Simulation summary

- MgPb$_{2}$SeTe$_{2}$ in No. 164: PBEsol (remark: doubtful: it includes the strain energy of another functional's geometry) formation energy from the elements -0.55 eV/atom
- AgSbS2 in Pmmm, +2.4% biaxial strain in the (001) plane: PW91 mean density of states in a window of roughly ±0.2 eV centred on E$_{F}$ 0.557 states/eV per atom, mean Fermi velocity ⟨v$_{F}$⟩ 5.035 10⁵ m/s
- CuGaSSe in No. 25, (001) biaxial strain, ε = +1%: PBE longest S bond length in the first coordination shell 2.385 Å, perpendicular strain ε$_{⊥}$ along the (001) normal -1.152 %
- Al$_{3}$AsP$_{2}$ in No. 44, ε_[001] = +1%, uniaxial: PET-OMAD-S (machine-learned potential) cell volume per atom 21.3 Å³/atom
- Ni$_{6}$CuAl intermetallic in No. 123, +1.8% shear, axes [001] and [110]: PBEsol total magnetic moment per atom 0.26 μ_B/atom
- Ti$_{2}$TaMoSi$_{4}$ (titanium tantalum molybdenum silicide) in No. 25, (001) biaxial strain, ε = +1.5%: PBEsol mean density of states in a window of roughly ±0.2 eV centred on E$_{F}$ 0.493 states/eV per atom, strain energy per atom 6.294 meV atom⁻¹, mean in-plane stress (negative in compression) 3.847 GPa
- GeO$_{6}$SiSn in No. 9: PBE (remark: doubtful) direction-averaged hole mass m$_{h}$ (harmonic mean) 3.850 m₀
- La2CrCo2Ga5 in Ibam: PBE formation energy from the elements -0.40 eV/atom
- Nb2C in P-3m1, +0.8% biaxial strain in the (0001) plane: PBEsol cell length a 3.133 Å, unit-cell parameter c 4.922 Å, theoretical density 7.852 g/cm^3, ⟨d$_{NN}$⟩ 2.187 Å, minimum distance from Nb to its nearest neighbors 2.187 Å, longest Nb bond length in the first coordination shell 2.187 Å [measured: unstrained Nb2C (Mo2C type, P-3m1): density 7.85 g/cm³ (x-ray); unstrained Nb2C (Mo2C type, pseudohexagonal, P-3m1): a = 3.128, c = 4.974 Å]
- TlBiS$_{2}$ (thallium bismuth sulfide) in No. 187: PBEsol formation energy from the elements -0.11 eV/atom
- fluorite-type CoSi2 in Fm-3m, -0.75% biaxial strain in the (110) plane: GFN1-xTB (tight binding) lowest zone-center optical phonon frequency (negative if imaginary) 308.0 cm^-1
- huntite-type B$_{4}$Fe$_{3}$LaO$_{12}$, (0001) biaxial strain, ε = +1.5%: PET-OMat-S (machine-learned potential) (remark: not the ground state) cell volume per atom 10.7 Å³/atom [measured: unstrained B4Fe3LaO12 (R32): volume 10.09 Å³/atom (diffraction)]
- Ta$_{3}$VO$_{10}$ (tantalum vanadium oxide) in No. 38, +3% shear, axes [001] and [100]: PBEsol ⟨d$_{NN}$⟩ 1.821 Å, longest O bond length in the first coordination shell 1.992 Å
- SrCuP (strontium copper phosphide) in No. 194: LDA mean density of states in a window of roughly ±0.2 eV centred on E$_{F}$ 0.126 states/eV per atom
- Ag$_{6}$MoO$_{8}$Si in No. 146: PET-OMat-S (machine-learned potential) cell volume per atom 15.9 Å³/atom
- Ge2SSe, sheet, -1% biaxial strain in its plane: PBE ionization potential 4.61 eV
- 4H-CSi in No. 186, (0001) biaxial strain, ε = -3%: PBE cell volume per atom 9.9 Å³/atom [measured: unstrained CSi (27-layer polytype, R3m): volume 10.34 Å³/atom (diffraction)]
- V$_{4}$InC$_{3}$ (vanadium indium carbide) in No. 194: MACE-MPA-0 (machine-learned potential) formation energy from the elements -0.45 eV/atom
- MoZrS$_{4}$ (molybdenum zirconium sulfide), two-dimensional crystal: PBEsol ⟨d$_{NN}$⟩ 2.447 Å, out-of-plane distance between the outermost atoms 3.094 Å, cell length a 3.373 Å, cell parameter along the b axis 5.862 Å, average Mo-site bond length (6 nearest neighbors) 2.433 Å
- Bi$_{2}$OSe$_{2}$, two-dimensional crystal, with the lattice vectors of Bi$_{2}$OS$_{2}$: GLLB-SC calculated E$_{gap}$ 2.19 eV
- alpha-GeSe, (100) biaxial strain, ε = -2%: LDA strain energy per atom 6.167 meV atom⁻¹, mean in-plane stress (negative in compression) -2.330 GPa
- RbCuScN2 in P-4m2: PBE mean density of states in a window of roughly ±0.2 eV centred on E$_{F}$ 0.523 states/eV per atom, spin polarization near the Fermi level 22.75 %, maximum site-projected spin moment 0.222 μ_B
- MnFe$_{2}$Ni intermetallic in No. 12: MEAM (force field) shear modulus (VRH average) 52.80 GPa, Young's modulus E in the Hill approximation 142.7 GPa
- wurtzite InP in P63mc: GW (G₀W₀@PBE) calculated lowest direct band-gap energy E$_{dir}$ 0.959 eV [measured: InP (P63mc): band gap 1.42 eV (nanostructure, 300 K, photoluminescence)]
- Cu$_{2}$ZnSnO$_{4}$ (copper zinc tin oxide) in No. 164, under 4 GPa: LDA calculated E$_{gap}$ 0.00 eV
- La$_{4}$FeCuO$_{8}$ (lanthanum iron copper oxide) in No. 65, (010) biaxial strain, ε = -1.6%: PBEsol cell volume per atom 13.8 Å³/atom
- 2H-AlCuO$_{2}$ in No. 194, (0001) biaxial strain, ε$_{∥}$ = +2.4%, ε$_{⊥}$ = 0: PBE0 calculated E$_{gap}$ 4.15 eV
- CsVBr$_{3}$ (cesium vanadium bromide) in No. 194, (10$\bar{1}$0) biaxial strain, ε = +1.5%: HSE06+D3(BJ) (remark: not the ground state) maximum site-projected spin moment 2.558 μ_B [measured: unstrained CsVBr3 (CsNiCl3 type, P63/mmc): ordered moment 1.8 μB (for V, extrapolated to 0 K, neutron diffraction)]
- WVO$_{4}$ (tungsten vanadium oxide) in No. 65: PBE cell length a 6.644 Å, cell parameter along the b axis 6.853 Å, unit-cell parameter c 2.862 Å, theoretical density 7.614 g/cm^3, ⟨d$_{NN}$⟩ 1.966 Å
- Ta$_{2}$NbWS$_{8}$ (tantalum niobium tungsten sulfide) in No. 10: PBEsol mean density of states in a window of roughly ±0.4 eV centred on E$_{F}$ 0.556 states/eV per atom
- Li2TaNbO6 in P4/m: PBEsol calculated E$_{gap}$ 2.01 eV
- Cs$_{2}$HfI$_{6}$ (cesium hafnium iodide) in No. 225, (110) biaxial strain, ε = +1%: r²SCAN cell volume per atom 46.3 Å³/atom [measured: unstrained Cs2HfI6 (Fm-3m): volume 43.46 Å³/atom (diffraction)]